Simulation summary

Within SCAN, Hf2ZrInC in P4/mmm is found to have a volume of 18.2 Å³ per atom. In experiments on NbN (Fm-3m), the volume is 10.47 Å³/atom (diffraction). Within r2SCAN+SOC, rhombohedral niobium nitride in R3m is found to have a volume of 10.8 Å³ per atom. orthorhombic Cu₂CdSiSe₂Te₂ in Fmm2 was studied in HSE06, where its calculated smallest direct gap equals 1.194 eV and its hole mass (harmonic mean over directions) equals 0.305 m_e. tetragonal KNa₂VO₄ in I4̄2m (external pressure of 7.5 GPa) was studied in HSE06, where its calculated band gap equals 5.74 eV. Within PBEsol, tetragonal BaMgZnGa₂ in I4̄m2 (uniaxial [110] strain of +1%) is found to have a volume of 23.1 Å³ per atom. rhombohedral PtNiSi₄ in R3̄m was studied in PBEsol+DMFT, where its largest lasting moment of a d shell in the paramagnet equals 0.036 μB, its largest instantaneous moment of a d shell equals 0.988 μB and its mass enhancement of the quasiparticles equals 1.046. trigonal sulfur in P3₂21 (uniaxial [0001] strain of +1.5%) was studied in PET-OMat-S+D3(BJ) (machine-learned potential), where its energy relative to the unstrained cell equals 2.079 meV/atom and its uniaxial stress, positive in tension equals 1.877 GPa. Within Hartree-Fock, orthorhombic CdZn₂Se₃ in Imm2 is found to have a calculated smallest direct gap of 8.345 eV. Within vdW-DF-C09, hexagonal lanthanum aluminum germanide in P6/mmm (cell parameters taken from LaGaGe) is found to have a density of states within about 0.2 eV of the Fermi level of 0.298 states/eV per atom. Within LDA, tetragonal MgAl₂Se₄ in I4̄2m is found to have an elastic constant C33 of 51.46 GPa, an elastic constant C44 of 21.98 GPa and a Poisson's ratio (Hill average) of 0.302. Within LC-ωPBE, trigonal In₆NP₂As₃ in P3m1 (ε_biax = +1% in the (0001) plane) is found to have a volume of 24.2 Å³ per atom. tetragonal Na₂CdI₄ in I4̄2m was studied in r²SCAN, where its calculated band gap equals 3.65 eV. Within LDA, rhombohedral Pb₄ZnS₄Se in R3m is found to have a volume of 23.1 Å³ per atom. Within LDA, orthorhombic NbVB₄ in Pmmm (1/1 SL) is found to have a density of states within about 0.4 eV of the Fermi level of 0.419 states/eV per atom. Within r²SCAN, tetragonal HfSH₂ in I4mm (cell parameters taken from HfSeH₂) is found to have a mean distance to the nearest neighbour of 2.128 Å and a mean distance from the S site to its 13 nearest neighbours of 2.781 Å. monoclinic Ta₆O in C2/m was studied in r²SCAN, where its lattice constant a equals 4.878 Å, its lattice constant b equals 9.642 Å, its lattice constant c equals 4.869 Å, its density equals 16.06 g/cm³, its mean distance to the nearest neighbour equals 2.172 Å and its β of the conventional cell equals 95.76 °. Mg3Sn2ZnO6 in Pm was studied in HSE06 (remark: doubtful: it includes the strain energy of another functional's geometry), where its energy of formation equals -1.89 eV per atom. Within optB88-vdW, ScHfPtZn in P4mm (remark: doubtful) is found to have a density of states within about 0.2 eV of the Fermi level of 0.552 states/eV per atom and a mean Fermi velocity of 3.653 10⁵ m/s. NiAs-type SnCu in P6₃/mmc was studied in HSE03 (remark: without LO-TO splitting), where its top optical phonon equals 223 cm⁻¹. rhombohedral cesium hexafluorobromate in R3̄m (ε_biax = +1.5% in the (112̄0) plane) was studied in HISS+SOC, where its calculated smallest direct gap equals 5.817 eV, its energy relative to the unstrained cell equals 0.420 meV/atom and its mean in-plane stress, positive in tension equals 0.222 GPa. Within SevenNet-0+D3(BJ) (machine-learned potential), triclinic YInSiGeO₇ in P1 is found to have a shear modulus (Hill average) of 46.42 GPa, a Young's modulus (Hill average) of 124.0 GPa, a highest zone-centre vibration of the computed cell of 962.7 cm⁻¹, an energy of mixing from YInGe2O7 and YInSi2O7 in the C2 structure of 6.426 meV/atom, a Poisson's ratio (Hill average) of 0.335 and a longitudinal speed of sound in a polycrystal of 6.253 km/s. triclinic RbSnAlF₆ in P1 was studied in GAM (remark: doubtful: it includes the strain energy of another functional's geometry), where its energy of formation equals -2.95 eV per atom. Within PET-OMat-S+D3(BJ) (machine-learned potential), monoclinic K₂SnCl₂I₄ in C2/m is found to have a volume of 36.1 Å³ per atom. rhombohedral Zr₂RuAl₃ in R3̄m was studied in r²SCAN, where its resistivity times mean free path, ρλ (along c) equals 10.55 10⁻¹⁶ Ω m². Within r²SCAN, hexagonal NbCuAg in P6₃/mmc is found to have a volume of 15.3 Å³ per atom. trigonal Y₃GaAl₂N₆ in P3m1 was studied in PBEsol, where its volume equals 14.2 Å³ per atom. Within PBEsol, Li2GaBTe4 in I-4 is found to have a static permittivity of 9.9. Within PBEsol, cubic Ta₂WIr in Fm3̄m is found to have a resistivity at 300 K of 26.6 μΩ cm. Within LAK, tetragonal MnInAl₂ in I4/mmm is found to have a density of states within about 0.2 eV of the Fermi level of 0.433 states/eV per atom, a mean Fermi velocity of 7.956 10⁵ m/s, a spin polarisation near the Fermi level of -16.18 % and a largest spin moment on one atom of 3.658 μB. triclinic ordered CuAlTeSe₀.₅S₀.₅ in P1 was studied in LDA, where its hole mass (harmonic mean over directions) equals 0.305 m_e and its energy of mixing from Cu2Al2SeS3 and Cu2Al2Te3Se in the C2 structure equals 16.94 meV/atom. rhombohedral CoPdGe₄ in R3̄m was studied in vdW-DF-cx, where its density of states within about 0.2 eV of the Fermi level equals 0.370 states/eV per atom. Within PET-OMat-S (machine-learned potential), hexagonal PbSn in P6̄m2 is found to have a volume of 40.1 Å³ per atom.